Simulation summary

With DFT (PBEsol), we obtain for FeB (iron monoboride) (space group Pnma, no. 62) a V/N of 7.7 Å^3/atom. In experiments on it, the volume is 8.23 Å³/atom (300 K, diffraction).

Calculations on the (100) surface of La3Ni2B2N3 (space group I4/mmm) (7.4 Å film) with DFT (PBE) (remark: doubtful: it includes the strain energy of another functional's geometry) yield a surface energy of 1.41 J/m².

Calculations on the (100) surface of HfO2 (space group P42/nmc) (10.8 Å film) with PW91 yield an E_vac − E_CBM of 1.95 eV. Measurements on HfO2 (phase not stated) find an electron affinity of 2.5 eV.

With DFT (PBEsol), we obtain for the neutral oxygen vacancy (V_O) (next to 3 Al) in ScAl3O6 (space group Cm, no. 8) (30-atom cell, from the pure elements) (remark: doubtful: it includes the strain energy of another functional's geometry) an E_f of 6.56 eV.

Calculations on a two-dimensional crystal of alpha-tin selenide (space group Pnma, no. 62) (1 layer) with rev-vdW-DF2 yield an E_vac − E_CBM of 3.56 eV. In the lab, SnSe (orthorhombic (GeS-type, Pnma)) shows an electron affinity of 4.03 eV ((100) face, photoemission plus optical absorption).

Calculations on AlIn3N4 (space group P6_3mc, no. 186) with DFT (PBEsol) yield a V/N of 14.1 Å^3/atom.

With DFT (PBE), we obtain for GeSiO4 (space group Cmmm, no. 65) a calculated lowest direct bandgap of 2.427 eV.

Calculations on the (010) surface plane of Mg4SeTe3 (space group Cm, no. 8) (9.0 Å film) with DFT (PBE) yield a mean NN distance of 2.666 Å, a slab thickness between the outermost nuclei of 7.411 Å and a minimum interatomic distance of 2.517 Å.